First-principles data

In the lab, CsI (Pm-3m) shows a formation enthalpy of -337 kJ/mol, or -1.75 eV/atom (298 K). Within revPBE+D3, CsCl-type CsI is found to have a ΔEf of -1.57 eV per atom.
Within vdW-DF2, Ti₂SnC MAX phase (P6₃/mmc) is found to have a ΔEf of -0.54 eV per atom.
Within r2SCAN+rVV10, Cr1 O3 Sm1 (Pnma) is found to have a ΔEf of -3.25 eV per atom.
Mn1 O4 Pb2 (P4̄2₁c) was studied in r2SCAN+rVV10, corrected for spin-orbit coupling, where its ΔEf equals -1.59 eV per atom.
cubic Laves phase HfZn₂ was studied in vdW-DF3-opt2, where its ΔEf equals -0.22 eV per atom.
As1 Se2 Tl1 (P2₁/c) was studied in optB88-vdW, where its ΔEf equals -0.25 eV per atom.
When B4 Mn3 (Immm) is measured, the formation enthalpy is -236.4 kJ/mol (orthorhombic, 298 K). B4 Mn3 (Immm) was studied in B3LYP, where its ΔEf equals -0.12 eV per atom.
Bi2 Ca1 (Cmcm) was studied in LAK, where its ΔEf equals -0.44 eV per atom.
Ag1 Au1 Te4 (P2/c) was studied in SCAN, where its ΔEf equals -0.12 eV per atom.
Experiment gives CaZrO3 (Pnma) a formation enthalpy of -1776 kJ/mol (powder, 298.15 K, hydrofluoric acid solution calorimetry). Within DFT-r2SCAN, orthorhombic CaZrO₃ (Pnma) is found to have a ΔEf of -3.60 eV per atom.
NiPS3 (C2/m) was studied in r2SCAN+D4, where its ΔEf equals -0.43 eV per atom.
In the lab, B1 Ni2 (I4/mcm) shows a formation enthalpy of -63.8 kJ/mol (tetragonal, 298 K). Within r2SCAN-L, B1 Ni2 (I4/mcm) is found to have a ΔEf of -0.25 eV per atom.
Within DFT-PBE, Ni1 S5 Ta2 (Cmcm) is found to have a ΔEf of -0.94 eV per atom.
Cs4 Ge1 P4 Se12 (Pca2₁) was studied in rev-vdW-DF2, where its ΔEf equals -0.56 eV per atom.
In1 Na1 O6 Te2 (Pbca) was studied in optB86b-vdW, where its ΔEf equals -1.44 eV per atom.
Ga4 Ge1 Pb4 S12 (P4̄2₁c) was studied in r2SCAN, corrected for spin-orbit coupling, where its ΔEf equals -0.69 eV per atom.